Computed values

1. Re2P in Pnma, no. 62: r2SCAN meta-GGA incompressibility 316 GPa [expt.: bulk modulus 304 GPa (powder)]
2. C14 VBe2 in P6_3/mmc, no. 194: r2SCAN meta-GGA incompressibility 155 GPa
3. PbB6O4N4 in C2, no. 5: r2SCAN meta-GGA incompressibility 86 GPa
4. SrLa2Se4 in I-42d: r2SCAN+rVV10 incompressibility 62 GPa
5. CeRh2P2 in P4/nmm, no. 129: r2SCAN meta-GGA incompressibility 162 GPa
6. Th3Ni2CuIn3 in P-62m, no. 189: r2SCAN meta-GGA incompressibility 99 GPa
7. BaIr2Ga2 in I4/mmm, no. 139, spin-paired calculation: r2SCAN meta-GGA incompressibility 71 GPa
8. LaRuSi3 in I4mm, no. 107: r2SCAN meta-GGA incompressibility 120 GPa
9. Cd3P2 in P4_2/nmc, no. 137: r2SCAN+rVV10 incompressibility 60 GPa
10. Ti2CO2 in P-3m1: r2SCAN+rVV10 incompressibility 109 GPa
11. ScNi4Be in Cmmm, no. 65: r2SCAN meta-GGA incompressibility 170 GPa
12. MnPtGe in Pnma: r2SCAN meta-GGA incompressibility 138 GPa
13. ErNiB2 in Pnma: GGA-PBE incompressibility 154 GPa
14. LiPd4Cd3 in P4/mmm, no spin: r2SCAN meta-GGA incompressibility 115 GPa
15. perovskite SmCrO3: GGA-PBE incompressibility 182 GPa
16. Gd2MgPd2 in P4/mbm: GGA-PBE incompressibility 70 GPa